Simulation summary

Q: What does HSE06 give for FeTcO3 (space group Pna21)?
A: The calculated min. direct gap is 1.73 eV and the volumetric mass density is 6.42 g/cm^3.

Task: estimate the r2SCAN result for Ra2MgReO6 (space group Fm-3m).
Answer: net magnetization 0.1 μB per atom

Task: estimate the PBE result for sodium cobalt(II) phosphate (space group P21).
Answer: volumetric mass density 2.90 g/cm^3, decomposition energy ΔEd (compound minus competing phases) 11 meV/atom and cohesive energy Ec 4.98 eV atom⁻¹

Task: estimate the HSEsol result for WC-type zirconium monosulfide.
Answer: atomic volume 17 Å³ per atom
As measured, ZrS (P4/nmm) has a volume of 19.88 Å³/atom (diffraction).

Q: What does G0W0@r2SCAN give for BeMoN2 (space group R3m) (start: r²SCAN)?
A: The minimum direct G0W0 band gap (r2SCAN starting point) is 1.62 eV and the difference between the direct and fundamental band gaps (G0W0 from r2SCAN) is 0.13 eV.

Q: What does r2SCAN give for RbLuSe2 (space group R-3m)?
A: The volumetric mass density is 5.90 g/cm^3, the decomposition energy ΔEd (compound minus competing phases) is -177 meV/atom and the cohesive energy Ec is 4.49 eV atom⁻¹.

Task: estimate the r2SCAN result for GdBiV2O8 (space group I-4) (remark: the magnetic order is undecided).
Answer: largest site-resolved magnetic moment 6.89 μ_B, Js 0.55 T and energy gain of the FM state over the most stable alternative spin configuration 0.0 meV per magnetic atom

Q: What does r2SCAN+U give for Sr4Fe2Ga2O11 (space group Cmmm)?
A: The volumetric mass density is 5.67 g/cm^3.

Q: What does r2SCAN+rVV10 give for AgFeSe2 (space group Pc)?
A: The atomic volume is 23 Å³ per atom.

Task: estimate the PBE result for Rb2PtAs2 (space group Cmmm).
Answer: E_f -0.4 eV atom⁻¹

Task: estimate the r2SCAN result for Rb2Ta4O11 (space group P-3m1).
Answer: atomic volume 15 Å³ per atom

Task: estimate the PBEsol+DMFT at 600 K with no U on the anions result for cubic strontium manganese trioxide (double counting: following, kelvin: 600).
Answer: magnetic-ion contribution to the states at the poorer edge of the DMFT gap (0 if there is no gap or a wide band sets it) 50 %